First-principles data

Calculations on a sheet of Ga2SeTe2 with PET-OMAD-S (machine-learned potential) (remark: without LO-TO splitting) yield a highest phonon wavenumber at q = 0 (without LO–TO splitting) of 187 cm^-1.

With GGA-PBEsol, we obtain for monoclinic Mg<sub>2</sub>HgZnTe<sub>4</sub> in Cm, #8 (remark: without LO-TO splitting) a highest phonon wavenumber at q = 0 (without LO–TO splitting) of 265 cm^-1.

With CHGNet 0.3.0 (machine-learned potential), we obtain for rhombohedral Ni<sub>3</sub>Se<sub>2</sub> in R32, #155 (-0.5% isotropic strain within the (0001) plane) (remark: without LO-TO splitting) a highest phonon wavenumber at q = 0 (without LO–TO splitting) of 199 cm^-1.

Calculations on monoclinic CuScCl<sub>4</sub> in P2/m, #10 with PET-OMAD-S+D3(BJ) (machine-learned potential) (remark: without LO-TO splitting) yield a highest phonon wavenumber at q = 0 (without LO–TO splitting) of 340 cm^-1.

With PET-OMAD-S+D3(BJ) (machine-learned potential), we obtain for monoclinic SnSi<sub>5</sub>C<sub>6</sub> in Cm, #8 (remark: without LO-TO splitting) a highest phonon wavenumber at q = 0 (without LO–TO splitting) of 895 cm^-1.

With PBE+D3, we obtain for GaAlAsSb in P3m1 (remark: without LO-TO splitting) a highest phonon wavenumber at q = 0 (without LO–TO splitting) of 324 cm^-1.

Calculations on tetragonal In<sub>2</sub>WO<sub>6</sub> in P4<sub>2</sub>/mnm, #136 with GGA-PBE (remark: without LO-TO splitting) yield a highest phonon wavenumber at q = 0 (without LO–TO splitting) of 799 cm^-1.

Experimentally, unstrained SiO2 (P3221) has a highest zone-centre phonon of 1157 cm⁻¹ (1.5 K, infrared reflectivity fit). Calculations on low quartz (SiO<sub>2</sub>) (+0.75% isotropic strain within the (0001) plane) with non-SCC DFTB (tight binding) (remark: without LO-TO splitting) yield a highest phonon wavenumber at q = 0 (without LO–TO splitting) of 1182 cm^-1.

With MACE-MPA-0+D3(BJ) (machine-learned potential), we obtain for InGa3TeSe3 in P3m1 (at 6 GPa) (remark: without LO-TO splitting) a highest phonon wavenumber at q = 0 (without LO–TO splitting) of 312 cm^-1.

Calculations on trigonal Mg<sub>2</sub>ZnO<sub>3</sub> in P-3m1, #164 (-0.8% axial strain in the [0001] direction) with GGA-PBEsol (remark: without LO-TO splitting) yield a highest phonon wavenumber at q = 0 (without LO–TO splitting) of 613 cm^-1.

Calculations on half-Heusler ScAuSn in F-43m, #216 (+1.5% axial strain in the [001] direction) with CHGNet 0.3.0+D3(BJ) (machine-learned potential) (remark: without LO-TO splitting) yield a highest phonon wavenumber at q = 0 (without LO–TO splitting) of 132 cm^-1.

With LDA, we obtain for a freestanding sheet of Sb<sub>2</sub>Se<sub>2</sub>Te (remark: without LO-TO splitting) a highest phonon wavenumber at q = 0 (without LO–TO splitting) of 203 cm^-1.